Simulation summary

Calculations on MgCd$_{2}$ZnTeSe$_{3}$ (P1) with MACE-MPA-0 (machine-learned potential) yield a transverse speed of sound in a polycrystal of 1.835 km/s and an elastic Debye temperature of 198.9 K.
With r²SCAN+rVV10, we obtain for GeSiN$_{2}$O(100) surface (P2$_{1}$) (9.6 Å thick) (remark: doubtful: it includes the strain energy of another functional's geometry) a surface energy of 1.94 J/m².
With DFT (PBEsol), we obtain for vanadium tungsten germanide (VW$_{2}$Ge$_{6}$) (C2/m) a density of 10.73 g/cm³, a mean distance to the nearest neighbour of 2.643 Å, a lattice constant a of 12.37 Å, a lattice constant b of 4.646 Å, a lattice constant c of 4.700 Å and a β of the conventional cell of 101.7 °.
With LAK, we obtain for 1T-HfS2 (P-3m1) a computed band gap of 1.38 eV. In the lab, it shows a band gap of 2.0 eV (1T layered).
Calculations on a 2D slab of tin platinum selenide (SnPtSe$_{4}$) (C2/m) (1L) with hybrid DFT (HSE06) yield an electron affinity of 4.55 eV.
With SevenNet-l3i5 (machine-learned potential), we obtain for Mg3Zn2O5 (C2/m) a formation energy of -2.15 eV per atom.
Calculations on cerium dioxide(001) surface (I4$_{1}$/amd) (5.9 Å thick) with DFT (PBEsol) yield a computed band gap of 1.31 eV. In the lab, bulk CeO2 (Fm-3m) shows a band gap of 3.19 eV.
Calculations on Al6As2PSb3 (Cm) with PET-MAD-S 1.6+D3(BJ) (machine-learned potential) yield a formation energy of -0.37 eV per atom.
Calculations on TiO2 (P42/nmc) with DFT-LDA yield a volume of 9.3 Å³ per atom. In the lab, TiO2 (P42/mnm) shows a volume of 10.38 Å³/atom (diffraction).
With DFT (PBEsol), we obtain for B$_{C}$ in hafnium zirconium carbide (HfZrC$_{2}$) (R-3m) (1-in-14 replacement) a density of states within about 0.4 eV of the Fermi level of 0.176 states/eV per atom.
With DFT-LDA, we obtain for a 2D slab of CoC$_{2}$N$_{2}$S$_{2}$ (C2/m) (1L) a largest spin moment on one atom of 0.800 μB.
With DFT (PBE), we obtain for InAlCTe(11-20) surface (R3m) (7.1 Å thick) an electron affinity of 4.15 eV.
Calculations on Fe$_{Cr}$ in tungsten chromium phosphide (WCr$_{2}$P$_{3}$) (P-6m2) (1-in-8 replacement) with PET-OMat-S (machine-learned potential) yield a substitution energy of 0.51 eV.
With DFT-LDA, we obtain for the (100) surface of InBAlAs3 (Imm2) (5.7 Å film) a computed band gap of 0.00 eV.
With PET-OMat-S (machine-learned potential), we obtain for InAl$_{4}$P$_{3}$As$_{2}$ (R3m) a bulk modulus of 71 GPa.
Calculations on WMo2S3Se3 (Cm) with PBE+D3(BJ) (remark: doubtful) yield a mean electron effective mass of 0.56 electron masses.